[r2SCAN shifted to the HSE06 gap] monoclinic GAB [C2, #5]: E_onset (direct absorption, α = 1/μm) = 7.18 eV, computed absorption onset relative to the band gap = 0.12 eV, E_onset (direct absorption, α = 10/μm) = 9.33 eV, direct optical absorption coefficient α at λ = 589 nm = 0.00 per μm, ideal solar cell efficiency for a 0.5 μm thick absorber with direct absorption only = 0.0 %
[DFT-HSE06] Au3AsS3 [R3c]: computed direct band gap = 2.58 eV, computed band gap in the presence of spin-orbit coupling = 2.27 eV, computed min. direct gap (incl. SOC) = 2.51 eV
[DFT-r2SCAN] trigonal Zn8Ag3Y [P3m1, #156]: electronic density of states at the Fermi level N(EF) = 0.38 per eV per atom
[DFT-r2SCAN] rhombohedral InNi5Sr [R-3m, #166]: V/N = 14.9 Å3/atom
[DFT-HSE06] AlPSe2S2 [P1]: computed direct band gap = 3.07 eV, computed band gap in the presence of spin-orbit coupling = 2.59 eV
[r2SCAN+rVV10] trigonal TcLiRbBr6 [P-31c, #163]: Weiss temperature θW = -19 K
[DFT-r2SCAN] monoclinic TiZr3Mg [C2/m, #12]: stiffness coefficient c11 = 126 GPa, stiffness coefficient c12 = 56.6 GPa, stiffness coefficient c13 = 51.8 GPa, stiffness coefficient c22 = 138 GPa, stiffness coefficient c23 = 56.6 GPa, stiffness coefficient c33 = 138 GPa
[DFT-r2SCAN] orthorhombic Ru2ZrSc2 [Cmmm, #65]: Sc 3d electron count per atom (filled states) = 1.7, occupied Sc 3d band center relative to the Fermi level = -1.77 eV, Zr 4d electron count per atom (filled states) = 2.9, occupied Zr 4d band center relative to the Fermi level = -2.83 eV, Ru 4d electron count per atom (filled states) = 7.5, occupied Ru 4d band center relative to the Fermi level = -2.44 eV
[r2SCAN+rVV10] trigonal PaNaCsBr6 [P-31c, #163]: distance to the convex hull = 48 meV atom⁻¹, atomization energy per atom = 3.77 eV atom⁻¹, density = 3.85 g/cm^3, heat of formation with spin-orbit effects included = -1.804 eV atom⁻¹
[DFT-r2SCAN] cubic AlGaCr6 [Pm-3, #200]: imaginary part of the interband dielectric function at 3 eV = 19, imaginary part of the interband dielectric function at 5 eV = 10
[r2SCAN+rVV10] triclinic AgSr2BaCl8 [P-1, #2]: V/N = 28.3 Å3/atom
[DFT-r2SCAN] hexagonal PdBaO3 [P6_3/mmc, #194]: V/N = 14.8 Å3/atom
[r2SCAN+U+rVV10] MnSn2I6 [P-31m]: distance to the convex hull = 10 meV atom⁻¹, density = 5.01 g/cm^3, heat of formation with spin-orbit effects included = -0.602 eV atom⁻¹
[DFT-r2SCAN] cubic TiZrRa2O6 [Fm-3m, #225]: nearest-neighbour Ti–O distance = 2.01 Å, nearest-neighbour Zr–O distance = 2.13 Å, nearest-neighbour Ra–O distance = 2.93 Å
[r2SCAN+rVV10] monoclinic Ce2LaNa3S6 [C2/m, #12]: magnetisation μ0M = 0.079 T
[DFT-r2SCAN] CoSi64 [R-3m]: ab-plane hole mass = 0.40 m0, hole mass parallel to the c-axis = 2.5 m0
[DFT-r2SCAN] orthorhombic Rh2SrO4 [Pmmn, #59]: DOS effective mass md* of the conduction band = 2.1 m0, effective density of states for electrons at room temperature = 7.4e+19 per cm³, energy offset of the second conduction band from the first = 0.00 eV, effective mass (holes) = 5.7 m0, valence band DOS mass = 11 m0, NV (300 K) = 8.8e+20 per cm³
[DFT-r2SCAN] tetragonal Sn4AuAg [I-4m2, #119]: V/N = 24.2 Å3/atom
[DFT-r2SCAN] tetragonal MnVTiN [I4mm, #107]: σ_abs/V for a small spherical nanoparticle in water at λ = 400–700 nm = 10 μm²/μm³, σ_abs/V for a small spherical nanoparticle in water at λ = 700–1350 nm = 4.6 μm²/μm³
[DFT-HSE06] tetragonal magnesium bismuthate [P4_2/mnm, #136]: computed electronic band gap = 1.04 eV [experimental value: band gap 1.66 eV (trirutile, powder, UV-Vis diffuse reflectance)]
[DFT-r2SCAN] orthorhombic ZnPt2Co [Pmmm, #47]: imaginary part of the interband dielectric function at 3 eV = 17, imaginary part of the interband dielectric function at 5 eV = 6.6
[DFT-r2SCAN] orthorhombic AlTi6C4 [Cmcm, #63]: σ_abs/V for a small spherical nanoparticle in water at λ = 400–700 nm = 13 μm²/μm³, σ_abs/V for a small spherical nanoparticle in water at λ = 700–1350 nm = 5.4 μm²/μm³
[DFT-r2SCAN] tetragonal Sc4La5Ge4 [I4/m, #87]: average Bader volume of La = 27.9 Å³, average Bader volume of Sc = 16.7 Å³, average Bader volume of Ge = 35.3 Å³
[r2SCAN+U] triclinic Cu2Fe3VP6O24 [P1, #1]: heat of formation = -2.10 eV atom⁻¹
[r2SCAN+U] Ca3Ge3Mo2O12 [Ia-3d]: VB1–VB2 splitting in the spin channel of the VBM = 0.00 eV
[DFT-r2SCAN] SrCaGe2N4 [I-4]: ab-plane hole mass = 2.6 m0, hole mass parallel to the c-axis = 0.57 m0
[r2SCAN+rVV10] La3MgN [Pm-3m]: nearest-neighbour La–N distance = 2.58 Å, nearest-neighbour La–Mg distance = 3.65 Å
[DFT-r2SCAN] orthorhombic Pt6NiMg5 [Immm, #71]: stiffness coefficient c11 = 224 GPa, stiffness coefficient c12 = 131 GPa, stiffness coefficient c13 = 99.1 GPa, stiffness coefficient c22 = 179 GPa, stiffness coefficient c23 = 127 GPa, stiffness coefficient c33 = 224 GPa
[DFT-r2SCAN] YCoGa4 [Pmma]: average net Bader charge per Y atom = 1.60 e, average net Bader charge per Co atom = -0.69 e, average net Bader charge per Ga atom = -0.23 e
[r2SCAN+U] orthorhombic Sc2Cu2Ba4O9 [Fmmm, #69]: average Bader volume of Ba = 24.1 Å³, average Bader volume of Cu = 16.5 Å³, average Bader volume of Sc = 8.2 Å³, average Bader volume of O = 14.1 Å³
[r2SCAN+rVV10] RbHg2I [Cmcm]: electron effective mass along c = 0.31 m0, electron effective mass me* along the a direction = 0.38 m0, effective mass of electrons along the crystallographic b axis = 10 m0
[r2SCAN+rVV10] orthorhombic KNbO7Se2 [Cmc2_1, #36]: electron effective mass along c = 1.0 m0, electron effective mass me* along the a direction = 7.6 m0, effective mass of electrons along the crystallographic b axis = 12 m0